Computed values

Calculations on Ho2Ir2Si (C2/c) with phonons alone in r2SCAN, at 300 K yield a r2SCAN electron mean free path at 300 K of 2.2 nm.
With DFT (r2SCAN), we obtain for tetragonal Y₄SiSe₃ (I4/mmm) an average volume per atom of 24.3 Å3/atom.
Calculations on ScGaO3 (C2/m) (wavelength: 193, thickness: 2000, diameter: 50, bias: 3, gap: HSE06, bands: semilocal) with a photodiode's simulation (drift-diffusion, with HSE06's gap and AMSET on r2SCAN's bands) yield a bandwidth (BW) as a photodiode of 7.24 GHz, a photodiode quantum efficiency (QE) at 193 nm of 100 %, a product of 3 dB bandwidth and QE of 7.24 GHz and a photocurrent density at saturation of 706.1 A/cm².
With r2SCAN+rVV10, we obtain for Sr3Al2P4 (C2/c) an a-axis lattice thermal conductivity at 300 K (r2SCAN, phonon BTE) of 2.98 W m⁻¹ K⁻¹, a κph(300 K) parallel to b from the Peierls–Boltzmann equation at the r²SCAN level of 3.01 W m⁻¹ K⁻¹, a r2SCAN BTE lattice thermal conductivity along c at 300 K of 2.42 W m⁻¹ K⁻¹, a phonon MFP at 50% of cumulative κL at 300 K from the Boltzmann transport equation with r2SCAN of 63.0 nm, an isotopically pure average lattice thermal conductivity at 300 K (r2SCAN, BTE) of 2.81 W m⁻¹ K⁻¹ and a Γ_4ph/Γ_total of heat-carrying phonons at 300 K (r2SCAN, BTE) of 8.2 %.
Calculations on Co8GaGe7 (R3) (double counting: fixed, bands: r2scan, kelvin: 600) with r2SCAN+DMFT at 600 K with a fixed double counting yield a resistivity change with the assumed scattering rate scaled by 0.1 of 64 %.
Calculations on double perovskite Ca₃WO₆ (temperature: 300) with hybrid DFT (HSE06) yield a lattice thermal conductivity along the most conductive direction at 300 K from the Boltzmann transport equation with HSE06 of 2.45 W m⁻¹ K⁻¹, a Tr(κL)/3 of the isotope-pure crystal at 300 K from the phonon Boltzmann equation with HSE06 of 2.32 W m⁻¹ K⁻¹, a HSE06-BTE ratio of four-phonon to total scattering for heat-conducting modes at T = 300 K of 20.6 %, a phonon mean free path at 50% cumulative lattice thermal conductivity at 300 K (BTE, HSE06) of 15.1 nm, a κ_lat (a axis, 300 K, HSE06 BTE) of 2.22 W m⁻¹ K⁻¹ and a bb component of the lattice thermal conductivity tensor at 300 K (BTE with HSE06 force constants) of 2.29 W m⁻¹ K⁻¹.
Calculations on Ba3Gd2O5(O2) (C2/m) with DFT (r2SCAN) yield a net magnetic moment μ of 0.00 Bohr magnetons per atom.
With r2SCAN+rVV10, we obtain for Ba3Ga4 (Immm) a rigidity modulus of 14 GPa and an elastic modulus of 35 GPa.
With Boltzmann equation in r2SCAN+rVV10, with P's mass set to 74.9, we obtain for triclinic CaAs₂P (P1̄) (temperature: 300, mass of: P, mass: 74.9) a mean phonon Γ/ω at 300 K (r2SCAN BTE, atomic mass of one species altered) of 1.53 %, a wave-like tunneling fraction of the lattice thermal conductivity at 300 K from the Boltzmann transport equation in r2SCAN with the mass of one element altered of 3.02 %, a four-phonon contribution to the total scattering rate of heat-carrying phonons at 300 K with one element's mass modified (BTE, r2SCAN) of 7.9 % and a Λ50 at 300 K (phonon BTE, r2SCAN, mass of one element changed) of 19.3 nm.
Calculations on TiSiO4 (Cmmm) with hybrid DFT (HSE06) yield a computed band gap of 2.67 eV.
Calculations on chalcopyrite AgAlSe2 (I-42d) with QSGW with the vertex yield a quasiparticle band gap from QSGW including vertex corrections of 2.91 eV and a smallest direct gap in vertex-corrected quasiparticle self-consistent GW of 2.91 eV. Measurements on it find a band gap of 2.55 eV.
Calculations on orthorhombic Ta₂C (Pbcn) with DFT (r2SCAN) yield a theoretical density of 15.02 g/cm^3, an energy relative to the most stable decomposition products of 51 meV atom⁻¹, a cohesion energy of 8.49 eV atom⁻¹ and a density of states at the Fermi level of 0.28 per eV per atom. Experimentally, Ta2C (P-3m1) has a density of 15.1 g/cm³ (298 K). Experimentally, Ta2C (hexagonal) has a cohesive energy of 8.58 eV per atom (atomization energy from thermochemical data at 298 K).
With linear response in r2SCAN, we obtain for trigonal Mg₂In₇ (P3̄1m) an electron-phonon coupling constant of 0.899.
With DFT (r2SCAN), we obtain for cubic perovskite SrCrO3 (Pm-3m) a maximum atomic magnetic moment μ_max of 1.59 μB, a net magnetization of 0.00 T, a spin polarization ratio at the Fermi energy (absolute value) of 0.00 % and an energy of the lowest non-ferromagnetic order relative to the ferromagnetic state of -79 meV per magnetic atom. When SrCrO3 (tetragonal perovskite, P4/mmm) is measured, the ordered moment is 0.8 μB (for Cr, minority tetragonal phase).
Calculations on tetragonal RbInTe₂ (I4/mcm) with r2SCAN+rVV10 yield a net magnetic moment μ of 0.00 Bohr magnetons per atom.
With DFT (r2SCAN), we obtain for ScInS3 (Fddd) a computed band gap of 1.55 eV.